DFT results

Crystal, Symmetry, Theory, Remark, Computed E_g [eV], experimental value
tetragonal CaMnCuAs2, I-4m2, hybrid DFT (HSE06), -, 0.00, -
C24H28Co2, P-1, r2SCAN+rVV10, -, 1.22, -
orthorhombic FeScO3, Pnma, hybrid DFT (HSE06), -, 3.58, -
Rb2BrCl4, P21/m, hybrid DFT (HSE06), -, 0.00, -
Ba2Sb3, P21/c, hybrid DFT (HSE06), -, 0.70, -
defect chalcopyrite HgGa2Te4, I-4, hybrid DFT (HSE06), -, 1.53, -
monoclinic Ca4PdN, C2/c, DFT (r2SCAN), -, 0.00, -
monoclinic VS3O9, Cc, r2SCAN+U, -, 1.07, -
orthorhombic ZnSbF7, Imma, hybrid DFT (HSE06), -, 5.72, -
hexagonal KNpO2(CO3), P63/mmc, r2SCAN+U, -, 2.53, -
orthorhombic CdCo(AsO4)(OH), Pnma, r2SCAN+U, -, 1.74, -
monoclinic In2GaF5, C2/c, GW (G0W0@r2SCAN), -, 4.15, -
Ca5MgBr12, C2/m, r2SCAN+rVV10, -, 4.91, -
orthorhombic Rb3(O2)2F, Immm, hybrid DFT (HSE06), -, 2.07, -
CaFe2Cl6, C2/m, hybrid DFT (HSE06), -, 3.41, -
orthorhombic MnScInTe3, Cmcm, hybrid DFT (HSE06), -, 1.23, -
B-type Ho2Si2O7, -, hybrid DFT (HSE06), 4f levels left out, 6.48, -
orthorhombic LiBaBiS3, Pnma, hybrid DFT (HSE06), -, 2.13, -
tetragonal Sr2Pt4AuIn3, P-4m2, DFT (r2SCAN), -, 0.00, -
inverse perovskite Yb3PbO, -, hybrid DFT (HSE06), -, 0.00, -
Cu2ZnO3, Pmmn, DFT (r2SCAN), -, 1.27, -
orthorhombic LaErS3, Pnma, hybrid DFT (HSE06), 4f levels left out, 1.62, band gap 1.6 eV (diffuse reflectance)
orthorhombic PdCuZn2, Pmmn, DFT (r2SCAN), -, 0.00, -
VCrGa, I4mm, hybrid DFT (HSE06), -, 0.63, -